Compound; Space group; Case; Functional; Calculated Eg^dir [eV]; experiment
germanium(IV) nitride; -; (0001) slab, ~8 Å thick, outermost N replaced by Sb; DFT (PBE); 0.728; -
GaAl₂AsSb₂; P3m1; -; DFT (r2SCAN); 0.452; -
LiAsSe2; C2/m; (110) surface, 10.8 Å film; HSE06@PBE; 0.950; bulk LiAsSe2 (Cc): band gap = 1.11 eV (powder)
YNbO4; P2/c; -; PBE0@PBE; 6.513; YNbO4 (monoclinic fergusonite, C2/c): band gap = 4.55 eV (powder, UV-vis diffuse reflectance)